Calculated properties

compound & space group & system & functional & remark & net magnetization [μB per atom] & experimental value \\
\hline
Co2NiAl & P4/mmm & -1% uniaxial strain along [110] & mBEEF & - & 0.75 & - \\
cubic Laves phase Ni2Y & - & lattice taken from CmNi2 & BLYP & - & 0.00 & - \\
MoMn3 & Immm & - & PBEsol+SOC & doubtful & 1.59 & - \\
VZnO3 & Cmcm & - & r2SCAN & - & 0.20 & - \\
Sr2Fe2OS2Cl2 & I4/mmm & +2% uniaxial strain along [001] & LDA & - & 0.88 & - \\
Sn2MgFe3 & P6/mmm & - & PBEsol & - & 0.89 & - \\
CoFeMnSi & F-43m & - & HSE06 & doubtful & 1.00 & saturation moment per atom 1.025 μB (5 K, SQUID magnetometry) \\
NbMnLaO6 & P312 & - & PBEsol & - & 0.33 & - \\
Sc2MnCo2Sn & P-3m1 & - & PBEsol & - & 0.63 & - \\
TbSBr & Pmmn & - & HSE06+D3(BJ) & not the ground state & 2.00 & - \\
Au2Ir & I4/mmm & - & MS2 & - & 0.00 & - \\
RuLaBa2O6 & P-1 & +0.5% biaxial strain parallel to (100) & r²SCAN+rVV10 & not the ground state & 0.30 & - \\
HfFe4Pd & F-43m & - & r²SCAN+SOC & - & 1.59 & - \\
AuNi4 & R-3m & P = 2 GPa & HSEsol & doubtful: the cell isn't fully relaxed & 0.71 & - \\
MgMn4Nb & F-43m & - & PBEsol & - & 0.25 & - \\
Cu5Cr & Cmmm & in the unit cell of CrRh5 & PBEsol & - & 0.66 & - \\